Pt3S2Se4 (#164) was studied in r²SCAN+D3(BJ), where its formation enthalpy equals -0.5 eV/atom. MgCd2S3 (Immm) was studied in SCAN+rVV10, where its formation enthalpy equals -1.0 eV/atom. InGa5BSb7 (#160) was studied in r²SCAN+rVV10+SOC, where its formation enthalpy equals 0.0 eV/atom. SnCd3SeTe3 (#160) was studied in HSE06, where its formation enthalpy equals -0.5 eV/atom. Sc4HfTiIn6 (#139) was studied in r²SCAN, where its formation enthalpy equals -0.5 eV/atom. Be2Si2Bi3Sb (#5) was studied in PBEsol, where its formation enthalpy equals 0.3 eV/atom. La3LuNa4O4 (#107) was studied in PBEsol, where its formation enthalpy equals -1.9 eV/atom. Within optB88-vdW, Sr2IrCu (#160) is found to have a formation enthalpy of -0.2 eV/atom. Within WC, rock-salt magnesium telluride (remark: doubtful: it includes the strain energy of another functional's geometry) is found to have a formation enthalpy of -0.8 eV/atom. As measured, MgTe (P63mc) has a formation enthalpy of -208 kJ/mol (powder, tabulated experimental enthalpy). V2AlZn5 (#21) was studied in BLYP (remark: doubtful: it includes the strain energy of another functional's geometry), where its formation enthalpy equals 0.1 eV/atom. Within r²SCAN+rVV10, MgAlGaO4 (Cmc21) is found to have a formation enthalpy of -2.8 eV/atom. Within vdW-DF3-opt1, Sc4Se3STe2 (#5) is found to have a formation enthalpy of -1.7 eV/atom. Within MS2, Li3YSb2 (#164) is found to have a formation enthalpy of -0.9 eV/atom. Within LDA, GaAlAsSb (#26) (remark: doubtful: it includes the strain energy of another functional's geometry) is found to have a formation enthalpy of -0.2 eV/atom. Y2CuGa (#123) was studied in MS2, where its formation enthalpy equals -0.4 eV/atom. TaRuCu2 (#139) was studied in vdW-DF, where its formation enthalpy equals -0.1 eV/atom.